Calculated properties

When GaP containing 10^18.5 Zn atoms/cm³, grown at 1000 °C and anion richness 0.7 (0 = anion-poor, 1 = anion-rich) is calculated with VASP (PBEsol with hybrid band edges), the log10 of the holes per cm³ is 18.33, the log10 of the solubility per cm³ is 19.54 and the supersaturation is -0.487 eV.

When cubic Na3SbSe4 is calculated with r2SCAN+rVV10, the density is 4.11 g/cm³, the energy above competing phases is -3 meV/atom and the cohesive energy is 3.00 eV/atom.

When Ba2AgInTe4 [I-42m] is calculated with hybrid DFT (HSE06), the theoretical least direct gap is 1.90 eV.

When Si(OMe)(NMe2)3, 200 °C is calculated with B3LYP-D3(BJ), the reaction energy on oxide is -0.82 eV.

In the lab, Cu2HgGeS4 (I-42m) shows a volume of 19.84 Å³/atom (diffraction). We ran DFT (r2SCAN) on stannite Cu2HgGeS4 and found that its volume is 20 Å³/atom.

We ran DFT (r2SCAN) on a LaTiTa5Mo3(001) slab [P4/nmm] and found that its surface energy is 0.7 J/m2.

When Bi2ZnF8 [C2/m] is calculated with DFT (r2SCAN), the density is 6.64 g/cm³, the energy above competing phases is 25 meV/atom and the cohesive energy is 3.77 eV/atom.

When a Nb3Rh2Hg2(001) slab [I4/mmm] is calculated with r2SCAN+rVV10, the work function is 4.7 eV.

We ran HSE (33% exact exchange) with charged-cell correction on GaAs containing 10^19.9 Zn atoms/cm³, grown at 1000 °C and anion richness 0.65 (0 = anion-poor, 1 = anion-rich) and found that its acceptor level is 0.0236 eV.

When Pd8H [F-43m] is calculated with DFT (r2SCAN), the energy of formation is 0.0 eV/atom.

We ran DFT (r2SCAN) on Cs2W2O7 [C2/c] and found that its net moment is 0.0 μB/atom.

We ran DFT (r2SCAN) on Ba3In(BO3)3 [R-3] and found that its net moment is 0.0 μB/atom.